AM05+SOC predicts that cadmium telluride (under biaxial strain of -1% in the (110) plane) has a calculated band gap of 0.41 eV. In the lab, unstrained CdTe (F-43m) shows a band gap of 1.5 eV (single crystal, 300 K, photoacoustic absorption edge).

HSEsol predicts that C₃Si₂Ti in I4̄m2, #119 (+3% biaxial strain in (001), no Poisson relaxation) has a calculated band gap of 1.71 eV.

PBEsol+D3(BJ) predicts that AlB₂N₃ in I4̄m2, #119 (under biaxial strain of -1% in the (100) plane) has a calculated band gap of 2.97 eV.

AM05 predicts that N₂NbRu in P6̄m2, #187 has a calculated band gap of 0.00 eV.

HSE06@PBE predicts that CaAl2Si2-type BaMg2As2 in P-3m1 has a calculated band gap of 1.70 eV.

PBE0 predicts that Al₃As₂Sb in I4̄m2, #119 has a calculated band gap of 2.45 eV.

GGA-PBEsol predicts that rock-salt cadmium oxide (uniaxial strain ∥ [111]: +1.6%) has a calculated band gap of 0.00 eV. As measured, unstrained CdO (Fm-3m) has a band gap of 0.8 eV.

HSE gives cubic zirconium oxysulfide a calculated band gap of 3.55 eV.